DFT results

When GaSb, doped with 10^20.38 cm⁻³ Si, grown at 700 °C with anion share 0 is calculated with HSE (33% exact exchange) defect energies in mass action (remark: in holes, at the solubility limit), the doping limit in cm⁻³ (log10) is 19.87.
We ran DFT-r2SCAN on the (001) facet of tetragonal LaLu<sub>3</sub>Ir<sub>4</sub> [P4/mmm] and found that its work function φ is 1.89 eV.
When cubic YOF [F-43m] is calculated with PBEsol, at the excited state's structure, the energy gap from the Ce³⁺ 5d level up to the bottom of the conduction band is 0.90 eV.
As measured, CsYHgSe3 (Cmcm) has a volume of 30.65 Å³/atom (153 K, diffraction). We ran r²SCAN+rVV10 on orthorhombic CsYHgSe<sub>3</sub> [Cmcm] and found that its cell volume per atom is 30.9 Å³/atom.
Experimentally, ZrAl3 (I4/mmm) has a volume of 17.26 Å³/atom (diffraction). We ran DFT-r2SCAN on cubic ZrAl<sub>3</sub> and found that its cell volume per atom is 17.1 Å³/atom.
We ran DFT-r2SCAN on monoclinic MgPt<sub>2</sub>Au [P2/m] and found that its cell volume per atom is 15.9 Å³/atom.
When BaCu2Te2 [I4/mmm] is calculated with r²SCAN+rVV10, the cell volume per atom is 25.4 Å³/atom.
When rhombohedral PbSiF<sub>6</sub> [R-3] is calculated with DFT-r2SCAN, the hole self-trapping energy is 1.46 eV and the depth of the in-gap state of the self-trapped hole is 4.01 eV.
We ran DFT-r2SCAN on tetragonal BaSnN<sub>2</sub> [I-42d] and found that its heat of formation is -0.44 eV per atom.
We ran r²SCAN+rVV10 on PtPo2 [P-3m1] and found that its cell volume per atom is 27.6 Å³/atom.
We ran DFT-r2SCAN on body-centered cubic Ta and found that its heat of formation is 0.00 eV per atom.
We ran DFT-r2SCAN on NdMg2Ru [Cmcm] (remark: 4f moments left out) and found that its magnetic moment is 0.00 μB per atom.